DFT results

compound & space group & case & method & remark & result & experimental value \\
\hline
rhombohedral PtCoF6 & No. 148 & -0.8% biaxial strain in the (10-10) plane & HSE & - & net magnetization 0.38 μB/atom & - \\
tetragonal RbCsTe & No. 129 & +3% biaxial strain in the (001) plane, other dimensions held & HSE & - & calculated lowest direct band-gap energy E_dir 2.532 eV & - \\
MgZnSe2 & Pmn21 & - & r²SCAN & - & density ρ 4.064 g/cm3; average nearest-neighbor distance 2.485 Å; lattice parameter along the a axis 4.136 Å; b lattice parameter 7.196 Å; unit-cell edge length c 6.798 Å; mean interatomic distance between magnesium and its 4 nearest neighbouring atoms 2.558 Å & - \\
orthorhombic PdSe2F & No. 20 & +3% uniaxial strain along [100] & HSE & - & mean atomic volume 19.2 Å^3/atom & - \\
pyrite-type SiO2 & Pa-3 & - & non-SCC DFTB (tight binding) & - & mean atomic volume 7.0 Å^3/atom & SiO2 (P3221): volume = 12.54 Å³/atom (diffraction) \\
monoclinic Sn2W2Te5Se3 & No. 6 & - & rVV10 & - & mean atomic volume 29.2 Å^3/atom & - \\
tetragonal ZnPtSr2 & No. 123 & - & GGA-PBEsol & without LO-TO splitting & highest Γ-point phonon frequency 153 1/cm & - \\
tetragonal Ni2ZrP2 & No. 139 & - & GGA-PBEsol & - & ρλ along the c-axis 12.96 10⁻¹⁶ Ω m² & - \\